crystal	space group	case	experimental value	functional	calculated band gap [eV]
Zr3PtNiAgAl3	P-62c	-	-	hybrid DFT (HSE06)	0.0
VTi3N2	Imma	-	-	optB88-vdW	0.0
NbTa3N5	Cm	-	-	vdW-DF-cx	0.0
Hg2GeTe4	I-42m	-	Hg2GeTe4 (I-4): band gap = 0.4 eV (polycrystal, Goldsmid-Sharp estimate from the measured Seebeck maximum)	SCAN0	1.7
hafnium dichloride	Fmm2	-	-	HSE06+D3	1.4
CS2	Pbcn	-	-	r2SCAN+D3(BJ)	3.1
AuInO2	R-3m	-	-	DFT (PBEsol)	0.0
V5Al2C3	R-3m	+1.5% shear strain between [1-100] and [11-20]	-	HISS	0.0
TiSn2HfS8	C2/m	ε_biax = +1.2% in the (001) plane	-	TASK	0.8
C18H10F2N2O4	P-1	pressurized to 1 GPa	-	HSE06+D3(BJ)	0.0
Cs2TcF6	P-3m1	-	-	rSCAN	0.0
C7F5N	Pc	-	-	rVV10	3.5
InMgF5	C2/c	-	-	hybrid DFT (HSE06)	7.0
digallium pentatelluride	Cmc21	+0.8% [100] uniaxial strain	Ga2Te5 (I4/m): smallest direct gap = 1.36 eV (film, optical absorption corrected for scattering)	HSE06+D3	1.3
C2H5O3Re	P21/c	pressurized to 6 GPa	-	HSE06+D3	4.6
C6H14Fe2N4O4Te2	P-1	-	-	r2SCAN+rVV10	1.6